Computed values

With DFT-HSE06, we obtain for arsenic triselenide (As$_2$Se$_3$) (Pna2$_1$) a calculated band gap of 2.3 eV. Experimentally, As2Se3 (amorphous) has an optical gap of 1.76 eV (300 K, liquid quenched).
Calculations on CaIr$_2$B$_2$ (Fddd) with r2SCAN+rVV10 yield a volume of 15 Å³ per atom. Experimentally, CaIr2B2 (Fddd) has a volume of 14.59 Å³/atom (diffraction).
With DFT-HSE06, we obtain for ordered Mg$_{0.5}$Zn$_{0.5}$O (Pna2$_1$) a volume of 12 Å³ per atom.
With r2SCAN+rVV10, we obtain for the (2 0 -1) surface plane of CuGaTeSe (Cc) a surface energy of 0.5 J/m².
With DFT-r2SCAN, we obtain for LaAlSi (I4$_1$md) a density of 4.67 g/cm³, an energy above competing phases of -56 meV/atom, a cohesive energy of 4.81 eV/atom and a states at Fermi level of 0.11 per eV per atom.
With DFT-r2SCAN, we obtain for the (1 1 3) surface plane of Ta$_3$WSi$_2$ (Fmm2) a surface energy of 2.7 J/m².
With DFT-r2SCAN, we obtain for AgMg2ScTe4 (I-42m) a density of 4.35 g/cm³, an energy above competing phases of 82 meV/atom and a cohesive energy of 3.34 eV/atom.
Calculations on Cd$_4$S$_7$ (R3) with DFT-r2SCAN yield a shear modulus of 20 GPa and a Young's modulus of 53 GPa.
With DFT-HSE06, we obtain for orthorhombic sodium tantalate (Pnma) a calculated least direct gap of 4.17 eV, a calculated band gap with spin-orbit coupling of 4.06 eV, a density of 7.12 g/cm³ and an energy above competing phases of -51 meV/atom. Experiment gives it a band gap of 4.0 eV (perovskite, approximate), a band gap of 4.0 eV (perovskite, powder, solid-state synthesis at 850 °C) and a density of 7.119 g/cm³ (perovskite type, X-ray cell volume).
Calculations on Bi$_2$ZnTe$_2$S$_2$ (R-3m) with r2SCAN+rVV10 yield a density of 6.70 g/cm³, an energy above competing phases of 77 meV/atom and a cohesive energy of 3.01 eV/atom.
With r2SCAN+rVV10, we obtain for the (1 1 2) surface plane of CuAu-type In$_{0.5}$Ga$_{0.5}$As an ionization potential of 5.1 eV.
With DFT-HSE06, we obtain for Lu2Se3 (Fddd) a calculated least direct gap of 2.09 eV.
Calculations on the (1 0 0) surface plane of GaAl$_2$N$_3$ (Cmc2$_1$) with r2SCAN+rVV10 yield a surface energy of 2.5 J/m².
Calculations on Pd3Te2 (R32) with DFT-PBEsol yield a shear modulus of 34 GPa and a Young's modulus of 92 GPa.
With r2SCAN+rVV10, we obtain for LiGdAg8Hg14B8Se32 (P-4) (remark: the magnetic order is undecided) a net magnetic moment of 0.1 μB per atom.
Calculations on Li$_{10}$BaLa$_4$Al$_4$SiO$_{20}$ (I-42m) with PBEsol ΔSCF, scaled to measurement yield an estimated energy of Ce³⁺'s lowest 4f-5d absorption of 3.35 eV.
Calculations on Sr10As2S7 (P21/c) with DFT-r2SCAN yield a density of 3.72 g/cm³, an energy above competing phases of 20 meV/atom and a cohesive energy of 4.48 eV/atom.
Calculations on Bi4NiPd8Te6 (P3m1) with DFT-r2SCAN yield a volume of 22 Å³ per atom.
With r2SCAN+U+rVV10, we obtain for CuSi$_2$O$_5$ (Pnma) a shear modulus of 43 GPa and a Young's modulus of 107 GPa.
With r2SCAN+rVV10, we obtain for MgSc$_2$HfTe$_6$ (Fdd2) an energy of a vacancy of Te in a face of 2.67 eV.
With r2SCAN+rVV10, we obtain for niobium tetratelluride (NbTe$_4$) (P4/mcc) a density of 6.77 g/cm³, an energy above competing phases of 17 meV/atom, a cohesive energy of 3.69 eV/atom and a states at Fermi level of 0.29 per eV per atom.
Calculations on the (1 1 3) surface plane of ordered Ta$_{1.5}$Nb$_{0.5}$Si (Cmmm) with DFT-r2SCAN yield a surface energy of 2.7 J/m².
Calculations on Cs12TiSn3Te12 (P1) with HSEsol yield a calculated band gap of 2.0 eV.
Calculations on Cs$_2$CuVS$_4$ (Fddd) with r2SCAN+rVV10 yield a net magnetic moment of 0.0 μB per atom.